Within AM05, Mg2CuAs2O8 (space group P-1) is found to have a largest atomic spin magnetic moment of 0.566 μ_B.
Within PBEsol, TiMn2 (space group Fd-3m) (spins tetrahedral) is found to have a largest atomic spin magnetic moment of 0.016 μ_B and an energy relative to the solution from a ferromagnetic initial guess of 5.664 meV per Mn atom.
Within WC, SbCr2AlO6 (space group R3) is found to have a largest atomic spin magnetic moment of 2.760 μ_B.
In experiments on CrB2 (P6/mmm), the ordered moment is 0.5 μB (for Cr, in a cycloidal order, by neutron scattering, on a very thin sample). Within PBEsol+SOC, CrB2 (space group Cmmm) (spins parallel) is found to have a largest atomic spin magnetic moment of 0.729 μ_B and a maximum magnitude of the site-projected orbital moment of 0.014 μ_B.
Within r2SCAN, ZrV2O6 (space group Cm) (magnetic ordering: UUD) is found to have a largest atomic spin magnetic moment of 1.022 μ_B and a ΔE vs. the state converged from a ferromagnetic initial guess of 26.35 meV per V atom.
CrAsSiO (space group Pmmn) (AFM ↑↓↑↓) was studied in HSE06, where its largest atomic spin magnetic moment equals 3.559 μ_B.
As measured, Ba2LaRuO6 (P-1) has an ordered moment of 1.96 μB (powder, for Ru, neutron diffraction). Within optPBE-vdW, Ba2LaRuO6 (space group R-3) is found to have a largest atomic spin magnetic moment of 1.977 μ_B.
Within PBE+U, Eu5Pb2P6 (space group Pbam) is found to have a largest atomic spin magnetic moment of 6.720 μ_B.
Within PBEsol+SOC, cobalt thiogallate (space group I-4) (parallel spin alignment) is found to have a largest atomic spin magnetic moment of 2.120 μ_B and a maximum magnitude of the site-projected orbital moment of 0.144 μ_B.
Experiment gives TlMnCl3 (phase not stated) an ordered moment of 4.7 μB (for Mn, 4.2 K, neutron diffraction). cubic perovskite TlMnCl3 (space group Pm-3m) was studied in SCAN, where its largest atomic spin magnetic moment equals 4.454 μ_B.
Within r2SCAN+D3(BJ), nickel thiogallate (space group C2/m) is found to have a largest atomic spin magnetic moment of 1.352 μ_B.
KUCuS3 (space group Cmcm) (+1.5% uniaxial strain along [001]) was studied in HSE06, where its largest atomic spin magnetic moment equals 1.877 μ_B.
Within HSE06+D3(BJ), Ca3Fe2O5Br2 (space group I4/mmm) is found to have a largest atomic spin magnetic moment of 4.224 μ_B.
Within r2SCAN50, MgBeMn2Te4 (space group Cm) (+3% uniaxial strain along [010]) is found to have a largest atomic spin magnetic moment of 4.660 μ_B.
Within LDA, FeIr2 (space group P-3m1) (spins parallel) is found to have a largest atomic spin magnetic moment of 1.895 μ_B.
When FeBr2 (CdI2-type, P-3m1) is measured, the ordered moment is 4.4 μB (for Fe). Within EV93, iron dibromide (space group C2/m) (remark: not the ground state) is found to have a largest atomic spin magnetic moment of 3.506 μ_B.
Mn2GeCl6 (space group C2/m) was studied in HSE06, where its largest atomic spin magnetic moment equals 4.574 μ_B.
Within LDA+U, V2AgO6 (space group P-1) is found to have a largest atomic spin magnetic moment of 0.185 μ_B.
Cs2BaIrO4 (space group I-4m2) was studied in optPBE-vdW (remark: not the ground state), where its largest atomic spin magnetic moment equals 1.572 μ_B.
CsRbNiBr5 (space group Imm2) (keeping the CsRbNiCl5 lattice) was studied in r2SCAN, where its largest atomic spin magnetic moment equals 0.876 μ_B.
A nanosheet of plutonium(III) iodide was studied in BLYP+U, where its largest atomic spin magnetic moment equals 5.122 μ_B.
KTiSe2 (space group C2/c) (keeping the RbTiSe2 lattice) was studied in HSE06, where its largest atomic spin magnetic moment equals 0.901 μ_B.
When NiMoO4 (C2/m) is measured, the ordered moment is 1.45 μB (for Ni, 1.5 K, neutron powder diffraction). Within HSE06, wolframite-type NiMoO4 (space group P2/c) is found to have a largest atomic spin magnetic moment of 1.715 μ_B and a median of the energy distribution of optical transitions of 6.808 eV.
Within PBEsol, Cs2RbFeF6 (space group I4/m) is found to have a largest atomic spin magnetic moment of 3.911 μ_B.